DFT results

Within DFT-HSE06, ZnBeTe2 (Pna21) is found to have a computed VBM–CBM gap of 2.76 eV.
Within DFT-HSE06, Gd2Mo3O12 (P213, no. 198) is found to have a computed VBM–CBM gap of 5.60 eV.
Within r2SCAN+rVV10, HfBi2 (I4/mmm) is found to have a computed VBM–CBM gap of 0.00 eV.
Within HSEsol, Mg5Cd24SnSe30 (C2, no. 5) is found to have a computed VBM–CBM gap of 0.90 eV.
Ir9Zn5GaSi3 (Amm2, no. 38) was studied in DFT-r2SCAN, where its computed VBM–CBM gap equals 0.00 eV.
Within r2SCAN+rVV10, KLa2PTe2 (P-3m1, no. 164) is found to have a computed VBM–CBM gap of 0.93 eV.
Within DFT-HSE06, ThGeS4 (I41/a) is found to have a computed VBM–CBM gap of 1.60 eV.
AgSb2Te3Cl (P21/m, no. 11) was studied in DFT-HSE06, where its computed VBM–CBM gap equals 0.46 eV.
Mg4Sb2O9 (P-3c1, no. 165) was studied in DFT-HSE06, where its computed VBM–CBM gap equals 4.93 eV.
Within DFT-HSE06, Mg2AlGe2P5 (C2221, no. 20) is found to have a computed VBM–CBM gap of 2.11 eV.
Within DFT-HSE06, Nd3SbTe3 (P213, no. 198) (remark: 4f levels left out) is found to have a computed VBM–CBM gap of 0.99 eV.
Hf6N5 (C2/m, no. 12) was studied in DFT-r2SCAN, where its computed VBM–CBM gap equals 0.00 eV.
Within DFT-HSE06, Ca2BeSb2 (I-42d, no. 122) is found to have a computed VBM–CBM gap of 0.74 eV.
In experiments on TaIrSn (F-43m), the optical gap is 2.4 eV (diffuse reflectance). TaIrSn (P42/mmc, no. 131) was studied in DFT-r2SCAN, where its computed VBM–CBM gap equals 0.00 eV.
Ba2HoInTe5 (Cmc21, no. 36) was studied in DFT-HSE06 (remark: 4f levels left out), where its computed VBM–CBM gap equals 1.41 eV.
NbRhSi (Pnma, no. 62) was studied in revTPSS, where its computed VBM–CBM gap equals 0.00 eV.
Within G0W0 with spin-orbit coupling, SrSiBH (P3m1, no. 156) is found to have a computed VBM–CBM gap of 0.92 eV.
Experiment gives CsIO3 (R3m) a band gap of 4.2 eV (powder). CsIO3 (R3m, no. 160) was studied in DFT-HSE06, where its computed VBM–CBM gap equals 4.30 eV.
CuV2O6 (Cmmm, no. 65) was studied in DFT-HSE06, where its computed VBM–CBM gap equals 3.59 eV.
La2O2(CO3) (C2/c, no. 15) was studied in SCAN, where its computed VBM–CBM gap equals 4.35 eV.
LiSr4B3N6 (Im-3m, no. 229) was studied in DFT-r2SCAN, where its computed VBM–CBM gap equals 2.59 eV.
Cs6PtGa4S10 (P-1, no. 2) was studied in DFT-HSE06, where its computed VBM–CBM gap equals 3.36 eV.
Ba3MoO6 (P21/c) was studied in DFT-HSE06, where its computed VBM–CBM gap equals 3.52 eV.
NaInTe (Pnma, no. 62) was studied in DFT-HSE06, where its computed VBM–CBM gap equals 0.33 eV.
PbCd3Si2O9 (P21/c) was studied in DFT-HSE06, where its computed VBM–CBM gap equals 2.63 eV.
When GeAs (monoclinic layered, C2/m) is measured, the band gap is 0.8 eV (single crystal, 77 K, scanning tunnelling spectroscopy). Within DFT-HSE06, GeAs (P63/m, no. 176) is found to have a computed VBM–CBM gap of 1.87 eV.
HfSeS (F-43m, no. 216) was studied in DFT-HSE06, where its computed VBM–CBM gap equals 0.99 eV.
Within G0W0 with spin-orbit coupling, BaBeHF3 (Pnma, no. 62) is found to have a computed VBM–CBM gap of 9.66 eV.
Within DFT-HSE06, ScGeTe3 (R-3, no. 148) is found to have a computed VBM–CBM gap of 1.13 eV.
Within DFT-HSE06, AgAl2F7 (Imma, no. 74) is found to have a computed VBM–CBM gap of 4.95 eV.
AgCdIn2V3O12 (C2/c, no. 15) was studied in DFT-HSE06, where its computed VBM–CBM gap equals 3.68 eV.
Ti3Sn2O8 (R-3m, no. 166) was studied in DFT-HSE06, where its computed VBM–CBM gap equals 2.32 eV.